Simulation summary

SrPt3Rh4O12 in Im-3 was studied in DFT (r2SCAN), where its volume per atom equals 11.0 Å^3/atom.

CsAgZrTe3 in P21/m was studied in r2SCAN+rVV10, where its volume per atom equals 34.0 Å^3/atom.

Cs11RbO3 in Pmn21 was studied in r2SCAN+rVV10, where its volume per atom equals 69.2 Å^3/atom.

Co3Ni in Pmmn was studied in DFT (r2SCAN), where its volume per atom equals 10.6 Å^3/atom.

Within r2SCAN+U+rVV10, Na4LiVI8 in Cmmm is found to have a volume per atom of 34.8 Å^3/atom.

FrTl3Cl8 in P-3m1 was studied in r2SCAN+rVV10, where its volume per atom equals 43.2 Å^3/atom.

Within DFT (r2SCAN), Zr2Cr4Co3C3 in C2/c is found to have a volume per atom of 11.7 Å^3/atom.

PdGaAl in I4mm was studied in DFT (r2SCAN), where its volume per atom equals 15.0 Å^3/atom.

Pb4Gd3BiO14 in R-3m was studied in DFT (r2SCAN), where its volume per atom equals 14.3 Å^3/atom.

Within r2SCAN+rVV10, C18H12ClCu2N4O2 in Ama2 is found to have a volume per atom of 10.0 Å^3/atom.

PbTiO3 in Cc was studied in DFT (r2SCAN), where its volume per atom equals 14.9 Å^3/atom. When PbTiO3 (P4mm) is measured, the volume is 12.68 Å³/atom (298 K, diffraction).

Within DFT (r2SCAN), CaCd2TeO6 in P21/c is found to have a volume per atom of 12.7 Å^3/atom.

PuMoB4 in Pbam was studied in DFT (r2SCAN), where its volume per atom equals 10.7 Å^3/atom.

Within DFT (r2SCAN), FePd5 in P-62m is found to have a volume per atom of 14.6 Å^3/atom.

Within DFT (r2SCAN), Ho8CoIn3 in P63mc is found to have a volume per atom of 26.4 Å^3/atom.

Within r2SCAN+rVV10, C12H8F6O3 in P-1 is found to have a volume per atom of 9.6 Å^3/atom.